Calculated properties

Task: estimate the DFT-LDA result for the (101) surface of CoTa2 (space group I4/mcm) (9.7 Å film).
Answer: calculated band gap 0.0 eV
As measured, bulk CoTa2 (C16, I4/mcm) has a band gap of 0 eV (a metal, no gap).

Task: estimate the GGA-PBE result for the (001) surface of Sn2Al2FeMn (space group P-4m2) (17.9 Å film).
Answer: calculated band gap 0.0 eV

Task: estimate the DFT-LDA result for a (110)-cut slab of InAs (about 13 Å thick, with N for the outermost As).
Answer: calculated band gap 0.0 eV

Task: estimate the GGA-PBE result for the (11-20) surface of Al2InAs3 (space group P3m1) (4.1 Å film).
Answer: calculated band gap 1.9 eV

Q: What does HSE06@PBE give for rhombohedral AlLaO3 (space group R-3c)?
A: The calculated band gap is 5.9 eV.
When it is measured, the band gap is 5.6 eV (perovskite).

Task: estimate the GGA-PBE result for the (100) surface of FeTeSe (space group Pmn21) (3.8 Å film) (remark: doubtful).
Answer: calculated band gap 0.0 eV

Q: What does DFT-LDA give for a 2D sheet of TaVTe4 (space group P2/m) (1 layer)?
A: The calculated band gap is 0.0 eV.

Task: estimate the DFT-LDA result for the (0001) surface of hcp La (space group P63/mmc) (6.0 Å film).
Answer: calculated band gap 0.0 eV
Experiment gives bulk La (fcc, Fm-3m) a band gap of 0 eV (a metal, no gap).

Task: estimate the r2SCAN meta-GGA result for the (010) surface of MoTa2CN2 (space group Amm2) (13.6 Å film).
Answer: calculated band gap 0.0 eV

Q: What does GGA-PBE give for tetragonal TiPbO3 (space group P4mm)?
A: The calculated band gap is 1.9 eV.

Q: What does TPSS give for the (001) surface of BiS2 (space group C2/m) (13.2 Å film)?
A: The calculated band gap is 1.2 eV.
Experiment gives BiS2 (monoclinic high-pressure phase, C2/m) a band gap of 1.1 eV (powder, UV-Vis-NIR spectroscopy).

Q: What does HSE06@PBE give for the (010) surface of Ga2InP3 (space group Imm2) (11.8 Å film) (remark: doubtful: the k-points may have missed a band edge, or a crossing of bands)?
A: The calculated band gap is 1.6 eV.

Q: What does GGA-PBEsol give for a (11-20)-cut slab of Al2CaSi2 (about 8 Å thick, with Sr for the outermost Ca)?
A: The calculated band gap is 0.2 eV.

Task: estimate the GGA-PBE result for the (001) surface of TiO2(B) (space group C2/m) (19.0 Å film).
Answer: calculated band gap 2.5 eV
Experiment gives TiO2 (TiO2 (B), C2/m) a band gap of 3.0 eV (n-type).

Task: estimate the PBE+D3(BJ) result for a 2D sheet of ReSTe (space group R3m) (2 layers).
Answer: calculated band gap 0.0 eV

Task: estimate the r2SCAN meta-GGA result for TaScO4 (space group I-4m2).
Answer: calculated band gap 3.2 eV

Task: estimate the HSE06@PBE result for Ga4As2BrCl (space group Pm).
Answer: calculated band gap 1.3 eV

Task: estimate the HSE06 hybrid DFT result for the (110) surface of chalcopyrite InAgSe2 (space group I-42d) (4.4 Å film).
Answer: calculated band gap 2.7 eV
As measured, bulk InAgSe2 (I-42d) has a band gap of 1.19 eV (optical transmission edge).

Q: What does GGA-PBE give for the (110) surface of AlAgLi2 (space group F-43m) (6.6 Å film)?
A: The calculated band gap is 0.0 eV.

Task: estimate the GGA-PBEsol result for a (0001)-cut slab of AgAu2 (about 14 Å thick ({111} on the underlying cubic axes), with Pd for the outermost Au).
Answer: calculated band gap 0.0 eV

Q: What does optB88-vdW give for a 2D sheet of 1T-HfSe2 (2 layers)?
A: The calculated band gap is 0.7 eV.
Experiment gives bulk HfSe2 (P-3m1) a band gap of 1.1 eV.

Q: What does rev-vdW-DF2 give for a 2D sheet of Ge2SSe (space group P21/m) (3 layers)?
A: The calculated band gap is 1.1 eV.
In the lab, bulk Ge2SSe (alloy, Pnma) shows a band gap of 1.28 eV (optical absorption).

Task: estimate the SCAN result for the (110) surface of AlN (space group Fm-3m) (7.2 Å film).
Answer: calculated band gap 1.2 eV
As measured, bulk AlN (P63mc) has a band gap of 6.28 eV.

Task: estimate the PBE0@PBE result for the (100) surface of GeSiO4 (space group Pmn21) (5.6 Å film).
Answer: calculated band gap 5.5 eV